Computed values

DFT-PBEsol gives tetragonal PuAsSe (P4/nmm) a ΔEf of -1.03 eV per atom.
DFT (r2SCAN) gives MgInGaTe4 (R3m) a ΔEf of -0.59 eV per atom.
DFT (r2SCAN) gives trigonal Ta₂S₃ (P3̄1m) a ΔEf of -1.19 eV per atom.
DFT (r2SCAN) predicts that BaSrZrO4 (I4mm) has a ΔEf of -3.37 eV per atom.
When MoO3 (Pnma) is measured, the formation enthalpy is -180 kcal/mol. r2SCANh gives MoO₃-II a ΔEf of -2.00 eV per atom.
DFT (r2SCAN) predicts that Li2AuSn2 (I41/amd) has a ΔEf of -0.29 eV per atom.
DFT-PBE gives orthorhombic MnF (Pnma) a ΔEf of -1.30 eV per atom.
DFT (r2SCAN) predicts that FeNi3Al2Si2 (P1) has a ΔEf of -0.49 eV per atom.
r2SCAN+U predicts that Ra2GdWO6 (Fm-3m) has a ΔEf of -3.05 eV per atom.
HSE06+D3 predicts that orthorhombic BiCuSeBr₂ (Pnma) has a ΔEf of -0.53 eV per atom.
r2SCAN+U+rVV10 gives trigonal MnPd₂Cl₆ (P3̄1m) a ΔEf of -0.92 eV per atom.
hybrid DFT (HSE06) gives rhombohedral RbLaO₂ (R3̄m) a ΔEf of -2.65 eV per atom.
DFT (r2SCAN) predicts that hexagonal PdTl (P6₃/mmc) has a ΔEf of -0.21 eV per atom.
r2SCAN+rVV10 gives rhombohedral Cs₃AgTe₂ (R3̄c) a ΔEf of -0.97 eV per atom.
r2SCAN+D4 gives monoclinic C₂H₆SBr₄ (P2₁/m) a ΔEf of -0.17 eV per atom.
DFT (r2SCAN) gives LuCoRuSn (F-43m) (no spin) a ΔEf of -0.32 eV per atom.
DFT-PBE gives Cs2BaVI6 (P31c) a ΔEf of -1.29 eV per atom.
Experiment gives MnTe2 (Pa-3) a formation enthalpy of -0.4308 eV/atom (powder, 298 K, EMF with liquid electrolyte). DFT-PBE gives MnTe2 (Fd-3m) a ΔEf of -0.20 eV per atom.
r2SCAN+U gives triclinic Fe₅Ti₃O₁₂ (P1) a ΔEf of -2.36 eV per atom.
DFT-PBE gives tetragonal La₂MnAlO₆ (I4/m) a ΔEf of -2.90 eV per atom.
As measured, As (yellow) has a formation enthalpy of 14.6 kJ/mol (relative to gray arsenic). DFT (r2SCAN) predicts that monoclinic As (P2/m) has a ΔEf of 0.01 eV per atom.
DFT (r2SCAN) gives orthorhombic CuMnTeI (I2₁2₁2₁) a ΔEf of -0.37 eV per atom.
DFT (r2SCAN) gives orthorhombic Mn₆FeOsGe (Pmn2₁) a ΔEf of -0.06 eV per atom.
DFT (r2SCAN) predicts that tetragonal ZnCN₂ (I4̄2d) has a ΔEf of -0.15 eV per atom.